Computed values

- Fe13Si2 (#2): r2SCAN meta-GGA net spin moment 2.17 μB per atom
- Ti2CaO4 (#59): r2SCAN+U largest local moment 0.65 Bohr magnetons, net magnetization 0.00 T, FM stabilisation energy against the most favourable competing order -37 meV per magnetic atom
- WTi2O6 (#65): r2SCAN+U net spin moment 0.00 μB per atom
- YTiN2 (P1): r2SCAN meta-GGA crystal density 5.55 g cm⁻³, energy above the convex hull of competing phases 69 meV/atom, cohesive energy 6.48 eV per atom, N(EF) 0.21 per eV per atom
- YSe2F (#63): r2SCAN+rVV10 computed smallest direct gap 0.06 eV
- Ti2GeO5 (Imma): r2SCAN+U heat of formation -2.79 eV per atom
- MnRuO7S (#2): HSE06+D3 mean atomic volume 11.6 Å³/atom
- silver niobium oxide (AgNbO3) (#221): r2SCAN meta-GGA mean atomic volume 12.4 Å³/atom; vs measured: AgNbO3 (Pbcm): volume = 12.15 Å³/atom (292 K, diffraction)
- Mg2Ti(CN2)N2 (C2/m): r2SCAN+rVV10 mean atomic volume 10.4 Å³/atom
- BaRuI6 (P-1): r2SCAN meta-GGA crystal density 4.64 g cm⁻³, energy above the convex hull of competing phases 25 meV/atom, cohesive energy 2.82 eV per atom
- RuNbInS5 (#160): r2SCAN+rVV10 mean atomic volume 19.8 Å³/atom
- TiScSbO6 (#150): r2SCAN+rVV10 computed band gap 2.51 eV
- MnWO4 (P2/c): r2SCAN+U largest local moment 4.18 Bohr magnetons, net magnetization 0.00 T, FM stabilisation energy against the most favourable competing order -6 meV per magnetic atom; vs measured: ordered moment = 4.42 μB (for Mn)
- Mn8Ni7O24 (#147): HSE06 hybrid DFT mean atomic volume 9.4 Å³/atom
- terbium trihydride (TbH3) (#12): r2SCAN meta-GGA crystal density 7.61 g cm⁻³, energy above the convex hull of competing phases 56 meV/atom; vs measured: TbH3 (hexagonal, P-3c1): density = 6.81 g/cm³
- chalcopyrite zinc tin arsenide: r2SCAN+rVV10 net spin moment 0.00 μB per atom
- copper(II) tungstate (CuWO4) (#13): r2SCAN+U (remark: not an altermagnet) current spin polarization along the optimal direction 0.00 %, maximum altermagnetic splitting ΔE_max 0.00 eV, average altermagnetic spin splitting 0.000 eV
- Ti3WN6 (Fdd2): r2SCAN meta-GGA mean atomic volume 11.2 Å³/atom
- Mo4CH2 (#55): DFT (PBEsol) heat of formation -0.17 eV per atom
- HfNbFe3Rh (R3m): r2SCAN meta-GGA largest local moment 2.64 Bohr magnetons, net magnetization 0.00 T, absolute DOS spin polarization at EF 0.00 %, FM stabilisation energy against the most favourable competing order -45 meV per magnetic atom
- Pd3Ni2 (#166): DFT (PBEsol) mean atomic volume 13.1 Å³/atom
- Be13Fe2B4 (#166): r2SCAN meta-GGA heat of formation 0.04 eV per atom
- AlBeBO4 (#62): r2SCAN meta-GGA heat of formation -2.86 eV per atom
- AgOF (#2), (11-4) face: r2SCAN meta-GGA surface energy 0.24 J/m^2